Calculated properties

Calculations on the vanadium gallium fluoride VGaF6 (#148) ((0001) biaxial strain, ε∥ = +2.25%, ε⊥ = 0) with hybrid DFT (HSE06) (remark: without LO-TO splitting) yield a highest optical phonon frequency at Γ of 669 cm^-1.
Calculations on NbSn2S2Se4 (P3m1) with hybrid DFT (HSE06) (remark: doubtful: it includes the strain energy of another functional's geometry) yield a formation energy from the elements of -0.54 eV per atom.
With hybrid DFT (HSE06), we obtain for ZrIrZnIn (F-43m) a lowest optical-branch frequency at the BZ center (negative for an imaginary mode) of 99.49 cm^-1.
Calculations on VTa intermetallic (#129) (lattice fixed to that of VW) with DFT (r2SCAN) yield a phonon contribution to the basal-plane electrical resistivity at 300 K of 23.30 uOhm cm, a phonon-limited resistivity along the c axis at 300 K of 24.66 uOhm cm, an electron-phonon mass enhancement parameter λ of 1.263 and an electronic mean free path ℓ at 300 K of 2.059 nm. Measurements on unstrained Ta0.5V0.5 (alloy, Im-3m) find an electron–phonon coupling constant of 0.558 (by McMillan's formula, McMillan formula).
With r²SCAN+SOC, we obtain for LuInC3N6 (#161) an average electron effective mass of 0.88 mₑ.
With DFT (PBEsol), we obtain for the iron oxide Fe2O5 (#12) (lattice fixed to that of Ru2O5) (remark: without LO-TO splitting) a highest optical phonon frequency at Γ of 645 cm^-1.
Calculations on Li2BaGeSe2S2 (Fmm2) with hybrid DFT (HSE06) yield a calculated Eg^dir of 2.792 eV.
Calculations on Ag2In2TeSe3 (#5) with DFT (LDA) (remark: doubtful: it includes the strain energy of another functional's geometry) yield a formation energy from the elements of -0.29 eV per atom.
With DFT (PBEsol), we obtain for La2MgO2 (I4/mmm) (remark: doubtful) an intrinsic resistivity at 300 K of 98.4 uOhm cm.
With DFT (r2SCAN), we obtain for InGa3N3As (#8) (biaxial ε∥ = +1%, (010) plane) a lowest optical-branch frequency at the BZ center (negative for an imaginary mode) of 76.23 cm^-1.
With DFT (PBEsol), we obtain for RhCo3Pt2 intermetallic (#10) a net spin moment of 1.14 μB per atom.
Calculations on Ni2SeO (#69) with PET-MAD-S 1.6 (machine-learned potential) yield a volume per atom of 13.7 Å3/atom.
With SevenNet-0 (machine-learned potential), we obtain for NbPd (Pmma) a lowest optical-branch frequency at the BZ center (negative for an imaginary mode) of -29.15 cm^-1.
With r²SCAN+rVV10, we obtain for the titanium hafnium oxide TiHf2O6 (#162) a calculated bandgap energy of 2.64 eV.
With SCAN, we obtain for Y3CuGa2Al3 intermetallic (#189) a near-Fermi-level density of states (DOS, window half-width ≈ 0.2 eV) of 0.397 states/eV per atom.
Calculations on B19 WIr (biaxial ε∥ = -2.25%, (010) plane) with SevenNet-0 (machine-learned potential) (remark: without LO-TO splitting) yield a highest optical phonon frequency at Γ of 170 cm^-1.
With DFT (r2SCAN), we obtain for HfCo2Ga intermetallic (#225) a lowest optical-branch frequency at the BZ center (negative for an imaginary mode) of 189.8 cm^-1.
With PET-MAD-S 1.6 (machine-learned potential), we obtain for the palladium sulfide Pd4S (#114) a volume per atom of 15.0 Å3/atom.
With hybrid DFT (HSE06), we obtain for CdHgS2 (Pmc21) a volume per atom of 25.8 Å3/atom.
Calculations on the titanium silver fluoride TiAgF6 (#2) with DFT (PBEsol) yield a net spin moment of 0.12 μB per atom.
Calculations on Ba3Sr3As2PBr3 (#8) (biaxial ε∥ = +3.6%, (010) plane) with SevenNet-0 (machine-learned potential) yield a strain energy of 9.799 meV/atom and a mean in-plane stress σ∥ (positive = tensile) of 1.062 GPa.
With PET-MAD-S 1.6 (machine-learned potential), we obtain for Cd4SbAsI2 (#82) a volume per atom of 36.1 Å3/atom.
With r²SCAN+rVV10, we obtain for RuNiAgAl2 intermetallic (#107) (biaxial ε∥ = +0.75%, (001) plane) (remark: doubtful: the average over energy may be far from the value at the Fermi level itself, and can even change the other way) a near-Fermi-level density of states (DOS, window half-width ≈ 0.2 eV) of 0.380 states/eV per atom.
With PET-OMat-S (machine-learned potential), we obtain for WCoPt intermetallic (#44) (ε_[010] = +1%, uniaxial) a lowest optical-branch frequency at the BZ center (negative for an imaginary mode) of 110.8 cm^-1.
With hybrid DFT (HSE06), we obtain for the molybdenum carbide Mo4C3 (#160) a calculated bandgap energy of 0.00 eV.
With DFT (PBEsol), we obtain for GaGe3C3N (#6) (lattice fixed to that of GaSi3C3N) a static relative permittivity of 10.1.
With optB88-vdW, we obtain for L12 Pt3Ni ([110], [001] shear strain component = +6.75%) (remark: doubtful) a strain energy of 19.69 meV/atom.
Calculations on the indium titanium oxide In2Ti2O7 (#12) (biaxial ε∥ = -2%, (001) plane) with DFT (r2SCAN) yield a strain energy of 7.594 meV/atom and a mean in-plane stress σ∥ (positive = tensile) of -4.512 GPa.
Calculations on Mg5ZnSe (P4/mmm) with SevenNet-l3i5 (machine-learned potential) yield an incompressibility of 46 GPa.
Calculations on NS (#14) (P = 3 GPa) with PBEsol+D4 yield a volume per atom of 13.6 Å3/atom.
Calculations on LaNiGa5 (P4/mmm) with PBEsol+DMFT yield a calculated bandgap energy of 0.00 eV.
With DFT (PBEsol), we obtain for 4H-ZnS (#186) (ε_[0001] = -1%, uniaxial) a calculated bandgap energy of 2.16 eV. Experimentally, unstrained ZnS (4H, P63mc) has a band gap of 3.85 eV.